AgIn$_5$Te$_8$ (silver indium telluride) (space group #5)
functional: r2SCAN+rVV10
atomic volume: 35.1 A^3/atom

Ta-W-Ru compound Ta$_2$WRu (space group #225)
functional: DFT-r2SCAN
total magnetic moment per atom: 0.00 μ_B/atom

triclinic nickel metavanadate
functional: r2SCAN+U
calculated VBM–CBM gap: 2.22 eV

Mg-Ir-Al compound Mg$_2$IrAl (space group #216)
functional: DFT-r2SCAN
total magnetic moment per atom: 0.00 μ_B/atom

Hf-Bi compound Hf$_2$Bi (space group #139), (001) slab, slab: large
functional: BEEF-vdW, on RPBE's structures
remark: relaxed again to a volume 8% larger than its try's
H adsorption energy (BEEF-vdW): 0.07 eV
Cl adsorption energy (BEEF-vdW): -2.05 eV
E$_{ads}$(H) − E$_{ads}$(Cl) (BEEF-vdW): 2.12 eV

CuSbS$_3$ (space group #148)
functional: an optimally tuned hybrid (PBE-based)
tuned fraction of short-range exact exchange: 20.9 %
quadratic spread of the Wannier function used to tune the functional: 2.21 Å²

ThHfN$_2$ (thorium hafnium nitride) (space group #166), (10$\bar{1}$1) slab
functional: DFT-r2SCAN
surface formation energy: 1.94 J m⁻²

Si$_3$As$_4$ (space group #215), neutral Si vacancy
functional: DFT-r2SCAN
change in net magnetic moment per vacancy: 0.00 μB

AuRuTe$_4$ (gold ruthenium telluride) (space group #10), (001) slab
functional: DFT-r2SCAN
work function: 5.10 eV

Fe$_4$AlGe (iron aluminum germanide) (space group #12), pH: 7
functional: a Pourbaix diagram (r2SCAN, with tabulated energies of ions and oxides)
energy above the Pourbaix hull at pH = 7 and E = 0 V: 1.07 eV/atom
dissolved plus gaseous atom fraction on an O- and H-free basis (pH = 7, E = 0 V): 75 %
V(O-containing solid products)/V(parent) at pH 7, E = 0 V: 0.7

BiIn28Ga3O48 (space group P-1), no spin
functional: DFT-r2SCAN
crystallographic density D$_x$: 7.09 g/cm³
atomization energy per atom: 4.51 eV/atom

GeAs$_2$Te$_4$ (space group #166)
functional: r2SCAN+rVV10
shear modulus of elasticity: 28 GPa
modulus of elasticity in tension: 69 GPa

InMo$_3$Se$_3$ (indium molybdenum selenide) (space group #176), neutral Se vacancy
functional: DFT-r2SCAN
change in net magnetic moment per vacancy: 0.00 μB

Ag$_{16}$Cd$_7$SnSi$_8$S$_{32}$ (space group #8)
functional: HSEsol
bandgap calculated with spin–orbit coupling (SOC): 2.04 eV
crystallographic density D$_x$: 4.62 g/cm³
E$_{compound}$ − E$_{competing}$ phases: 8 meV/atom

L12 AgAu3 (space group Pm-3m)
functional: DFT-r2SCAN
atomic volume: 17.4 A^3/atom

alpha-copper(II) orthovanadate (space group #2)
functional: r2SCAN+U
crystallographic density D$_x$: 4.50 g/cm³
E$_{compound}$ − E$_{competing}$ phases: 6 meV/atom
measured: density = 4.5 g/cm³ (mcbirneyite, calculated from X-ray cell)

CaHf(BO$_3$)$_2$ (space group #148)
functional: an optimally tuned hybrid (PBE-based)
tuned fraction of short-range exact exchange: 33.2 %
quadratic spread of the Wannier function used to tune the functional: 0.92 Å²

AgGaTeS (space group #9), Ni-on-Ga substitution
functional: r2SCAN+rVV10, against HSE06's band edges
acceptor ionization energy: 0.52 eV
ionization energy of the deepest defect level, measured from the nearer band edge: 0.52 eV

zinc(II) oxide (space group #216)
functional: DFT-r2SCAN
calculated E$_g$^dir: 1.13 eV
measured: band gap = 3.27 eV (zinc blende)

LaFeGe$_3$ (lanthanum iron germanide) (space group #107)
functional: DFT-r2SCAN
bulk modulus B$_0$: 85 GPa

CaLa$_2$Te$_4$ (calcium lanthanum telluride) (space group #122)
functional: DFT-r2SCAN
atomic volume: 32.6 A^3/atom

Sc$_5$AsSe$_4$ (space group #87)
functional: r2SCAN+rVV10
shear modulus of elasticity: 50 GPa
modulus of elasticity in tension: 126 GPa

Y$_4$Ga$_2$O (yttrium gallium oxide) (space group #139)
functional: r2SCAN+rVV10
shear modulus of elasticity: 53 GPa
modulus of elasticity in tension: 129 GPa

Ca$_{23}$CuF$_{48}$ (calcium copper fluoride) (space group #65)
functional: DFT-HSE06
remark: the magnetic order is undecided
total magnetic moment per atom: 0.01 μ_B/atom